Simulation summary

With PBE+U, we obtain for AuCrV2O7 (space group C2) a maximum site-projected spin moment of 2.897 μB. Calculations on N_O in Bi2O2S (space group I4/mmm) (1 in 10) with WC yield a maximum site-projected spin moment of 0.212 μB. Calculations on Zr substituting for Al (4-fold site) in theta-Al2O3 (space group C2/m) (1 in 12) with PBE (remark: doubtful) yield a maximum site-projected spin moment of 0.579 μB. Calculations on CoCO3 (space group R-3c) with LDA+U (remark: not the ground state) yield a maximum site-projected spin moment of 2.638 μB. Calculations on HfTiV2O8 (space group P1) with r2SCAN yield a maximum site-projected spin moment of 1.056 μB and a ΔE_mix vs. Pc HfVO4 and Pc TiVO4 of 12.23 meV per atom. With HSE06, we obtain for neutral P_Al (next to 1 As and 3 Sb) in Al6As2PSb3 (space group P31m) (36-atom cell) a maximum site-projected spin moment of 0.020 μB. Calculations on neutral V_Ag in Na3Ag2Cl5 (space group Immm) (30-atom cell) with PBE+D3 yield a maximum site-projected spin moment of 0.119 μB. Calculations on O'3-NaNiO2 (space group C2/m) with LDA+U yield a maximum site-projected spin moment of 1.041 μB. Experimentally, it has an ordered moment of 1 μB (monoclinic Jahn-Teller distorted layered structure, powder, for Ni, neutron diffraction). With vdW-DF-cx+U, we obtain for K2MgCrF6 (space group I4/mmm) a maximum site-projected spin moment of 3.841 μB. With PBE, we obtain for a neutral Si vacancy (site 2 of 2) in HfZrSi2O8 (space group I-4m2) (36-atom cell) (remark: doubtful) a maximum site-projected spin moment of 0.776 μB. With r2SCAN, we obtain for Pb_Sc in AuScO2 (space group R-3m) (1 in 7) a maximum site-projected spin moment of 0.100 μB. Calculations on CdCl2-type NiI2 (space group R-3m) with LDA (remark: not the ground state) yield a maximum site-projected spin moment of 1.152 μB. In the lab, NiI2 (R-3m) shows an ordered moment of 1.6 μB (for Ni, at 4.2 K).